{"compound": "CuInTe2 (copper indium telluride)", "space_group": "I-42d, tetragonal", "system": "[100] axis strained uniaxially by -1%", "method": "HSE06", "computed band-gap energy [eV]": 1.01, "experimental value": "unstrained CuInTe2 (I-42d): band gap 1.06 eV"}
{"compound": "CuAgB2S2Se2", "space_group": "C2", "method": "mBJ", "computed band-gap energy [eV]": 2.25}
{"compound": "CrIrTa2", "space_group": "P4/mmm, tetragonal", "method": "HISS", "mean atomic volume [Å³ per atom]": 15.1}
{"compound": "Cd2SeSn2Te3", "space_group": "R3m, rhombohedral", "method": "HSE12s+SOC", "computed band-gap energy [eV]": 0.00}
{"compound": "GaAlSb2", "space_group": "P2/m", "method": "r²SCAN", "heat of formation [eV/atom]": -0.11}
{"compound": "HgInPTe", "space_group": "R3m, rhombohedral", "system": "-1.5% isotropic strain within the (10-10) plane", "method": "r²SCAN", "lowest optical phonon frequency at Γ (imaginary shown as negative) [cm-1]": 23.61}
{"compound": "CdAl4As4Te", "space_group": "R3m", "system": "on the lattice of CdAl4P4Te", "method": "LDA", "computed minimum direct energy gap [eV]": 1.164}
{"compound": "ZnO", "space_group": "P3m1", "method": "SevenNet-0 (machine-learned potential)", "mean atomic volume [Å³ per atom]": 12.4, "experimental value": "ZnO (P63mc): volume 11.90 Å³/atom (298 K, diffraction)"}
{"compound": "Ag3GaMg4", "space_group": "P4/mmm, tetragonal", "method": "HSE06", "computed band-gap energy [eV]": 0.00}
{"compound": "PuCl3 (plutonium trichloride)", "space_group": "P63/m, hexagonal", "method": "PBEsol", "maximum spin magnetic moment on a single atom [Bohr magnetons]": 4.740}
{"compound": "IrNiSi2", "space_group": "Pmm2", "method": "PET-OMat-S (machine-learned potential)", "bulk modulus B_0 [GPa]": 201}
{"compound": "IrO3 (iridium trioxide)", "space_group": "P6322, hexagonal", "method": "LDA+U", "computed band-gap energy [eV]": 0.00}
{"compound": "FeSi-type ruthenium monosilicide", "system": "+2.25% biaxial strain parallel to (001), zero out-of-plane strain", "method": "HSE12s", "computed band-gap energy [eV]": 0.65, "experimental value": "unstrained RuSi (P213): band gap 0.31 eV (activated resistivity)"}
{"compound": "LaScO3 (lanthanum scandate)", "space_group": "P21/m, monoclinic", "method": "PBEsol", "remark": "without LO-TO splitting", "highest Γ-point phonon frequency [cm-1]": 601}
{"compound": "Al3Hf2Ti2", "space_group": "P6/mmm, hexagonal", "method": "WC", "mean atomic volume [Å³ per atom]": 17.3}
{"compound": "GaAs (gallium arsenide)", "space_group": "P63mc, hexagonal", "system": "lattice fixed to that of InAs", "method": "r²SCAN", "mean nearest-neighbour (NN) spacing [Å]": 2.641, "average distance from the Ga site to its 4 nearest neighbors [Å]": 2.646}
{"compound": "MoNbRu4Ti2", "space_group": "P4/mmm, tetragonal", "method": "optPBE-vdW", "heat of formation [eV/atom]": -0.33}
{"compound": "Br2F4GeRb2", "space_group": "I4/mmm, tetragonal", "system": "+1.5% isotropic strain within the (100) plane", "method": "PBEsol", "static dielectric constant κ": 5.1}
{"compound": "Al2GaN2P", "space_group": "P3m1, trigonal", "method": "PBEsol", "remark": "without LO-TO splitting", "highest Γ-point phonon frequency [cm-1]": 696}
{"compound": "Ag2BeS4Sn", "space_group": "I-4, tetragonal", "method": "optB88-vdW", "computed minimum direct energy gap [eV]": 0.847}
{"compound": "Be2GeP4Sn", "space_group": "I-4, tetragonal", "system": "-1% isotropic strain within the (001) plane", "method": "PET-OMat-S+D3(BJ) (machine-learned potential)", "strain energy [meV atom⁻¹]": 1.660, "mean biaxial stress (tension positive) [GPa]": -1.492}
{"compound": "Ba3Lu4O9", "space_group": "R3, rhombohedral", "system": "+1.2% isotropic strain within the (10-10) plane", "method": "MACE-MPA-0 (machine-learned potential)", "strain energy [meV atom⁻¹]": 3.063, "mean biaxial stress (tension positive) [GPa]": 2.468}
{"compound": "BiCa2InS5", "space_group": "Cmc21, orthorhombic", "method": "r2SCAN+rVV10", "mean atomic volume [Å³ per atom]": 23.2}
{"compound": "Al2N3Sc", "space_group": "Imm2, orthorhombic", "method": "PBEsol", "effective mass of electrons [m₀]": 0.49}